DFT results

Within PBE, CoNiSi2 (#4) (+1% strain applied along the [001] axis) is found to have a lattice constant a of 4.444 Å, a lattice constant b of 4.451 Å, a lattice constant c of 4.513 Å, a density of 6.465 g/cm³, a mean distance to the nearest neighbour of 2.341 Å and a shortest distance from Si to its first shell of neighbours of 2.323 Å. AgPd2Ge (#225) was studied in PET-OMat-S (machine-learned potential), where its formation energy equals -0.23 eV/atom. Experimentally, InN (P63mc) has a Vickers hardness of 11.2 GPa and a Debye temperature of 660 K (298 K). Experimentally, InN (P63mc) has a C44 of 55 GPa (film, grazing-incidence inelastic x-ray scattering). Within PBE, InN is found to have an elastic constant C44 of 46.78 GPa, a Poisson's ratio (Hill average) of 0.309, a Vickers hardness (empirical estimate) of 7.998 GPa, a longitudinal speed of sound in a polycrystal of 5.374 km/s, a transverse speed of sound in a polycrystal of 2.823 km/s and an elastic Debye temperature of 372.3 K. Within PET-OMat-S (machine-learned potential), Ru6CoNiSi4 (Pm) is found to have a bulk modulus of 233 GPa. Within HSE06@PBE, In5AlN6 (#146) (-3.6% equibiaxial strain in (0001)) is found to have a calculated smallest direct gap of 1.058 eV. layered perovskite Sr2MoO4 (#139) was studied in PBEsol, where its formation energy equals -2.62 eV/atom. Ag2CuIn3Sn2 (#6) was studied in TPSS, where its calculated band gap equals 0.00 eV. Within PBE, In4PSb3 (P3m1) (remark: doubtful: it includes the strain energy of another functional's geometry) is found to have a formation energy of -0.11 eV/atom. Within revTPSS, rutile VO2 (P42/mnm) (at 10 GPa) is found to have a density of states within about 0.2 eV of the Fermi level of 0.805 states/eV per atom. Within vdW-DF-C09, Pb2TiNbO6 (#123) is found to have a formation energy of -2.47 eV/atom. Within r2SCAN, Cu9In2Sn (#164) is found to have a formation energy of 0.03 eV/atom. Within WC, fcc Cr is found to have a density of states within about 0.2 eV of the Fermi level of 1.760 states/eV per atom and a mean Fermi velocity of 3.313 10⁵ m/s. Within GFN1-xTB (tight binding), MoSSe (P-3m1) (remark: doubtful: it relaxed to a cell whose proportions differ from the given one's by over 8%) is found to have a volume of 19.1 Å³/atom. Within PBE, ordered Mg0.4Zn0.6S (#160) (+3% biaxial strain in (0001), no Poisson relaxation) is found to have an electron effective mass of 0.19 m_e. Hf8N5 (#115) (uniaxial strain ∥ [001]: +3.6%, transverse dimensions constant) was studied in rSCAN, where its density of states within about 0.4 eV of the Fermi level equals 0.422 states/eV per atom. Within PBEsol, Mg2AgCd (#225) (external pressure of 2 GPa) is found to have a lowest optical phonon at the zone centre (negative if imaginary) of 86.37 cm⁻¹. CsCl-type MgAg (+3% strain applied along the [110] axis) was studied in EAM (force field) (remark: without LO-TO splitting), where its highest zone-center phonon equals 243 cm-1. Within PBEsol, BiSbSe3 (#5) is found to have a hole mass (harmonic mean over directions) of 0.481 m_e. Within PBE, MnFeTe2 (#164) (-1% strain applied along the [0001] axis) is found to have a volume of 19.7 Å³/atom. Experimentally, GeS (Pnma) has a volume of 20.48 Å³/atom (diffraction). GeS (P63mc) was studied in rev-vdW-DF2, where its volume equals 25.2 Å³/atom. ordered Hf0.5Zr0.5O2 (#115) (external pressure of 2 GPa) was studied in HSE06@PBE, where its calculated band gap equals 6.28 eV. A sheet of Mo2SSe3 was studied in r2SCAN (remark: doubtful), where its electron affinity equals 4.28 eV. Cu3GeO4 (#8) (external pressure of 12 GPa) was studied in rev-vdW-DF2 (remark: doubtful), where its lattice constant c equals 8.951 Å and its shortest distance from Ge to its first shell of neighbours equals 1.940 Å. Experimentally, unstrained PbTe (Fm-3m) has a volume of 33.73 Å³/atom (diffraction). rock-salt PbTe (#225) (+2.4% strain applied along the [001] axis) was studied in GFN1-xTB (tight binding), where its volume equals 30.9 Å³/atom. Within WC, Hf2ZrSi3O12 (#1) is found to have an electron effective mass of 2.41 m_e. Experiment gives Li7Pb2 (P-3m1) a volume of 18.66 Å³/atom (diffraction). Li7Pb2 (#65) was studied in PET-OMAD-S (machine-learned potential), where its volume equals 18.1 Å³/atom. Within GLLB-SC, CdPbO2 (#99) (external pressure of 1.5 GPa) is found to have an electron effective mass of 0.50 m_e. Within PBEsol, TaSbO5 (Pm) (-3% biaxial strain in the (001) plane) is found to have a lattice constant a of 3.752 Å, a lattice constant b of 3.720 Å, a lattice constant c of 6.689 Å, a density of 6.961 g/cm³, a mean distance to the nearest neighbour of 1.902 Å and a shortest distance from Ta to its first shell of neighbours of 1.887 Å. Within PET-OMat-S (machine-learned potential), LuLaFe4 (F-43m) is found to have a longitudinal speed of sound in a polycrystal of 3.666 km/s, a transverse speed of sound in a polycrystal of 1.952 km/s and an elastic Debye temperature of 255.4 K. Within PBE, cubic WO3 (remark: without LO-TO splitting) is found to have a highest zone-center phonon of 566 cm-1. ordered Ga0.5Al0.5Sb (#8) was studied in PBE, where its volume equals 24.0 Å³/atom. In experiments on unstrained HfO2 (P21/c), the volume is 11.53 Å³/atom (diffraction). tetragonal HfO2 (+0.75% equibiaxial strain in (001)) was studied in LDA, where its volume equals 10.6 Å³/atom.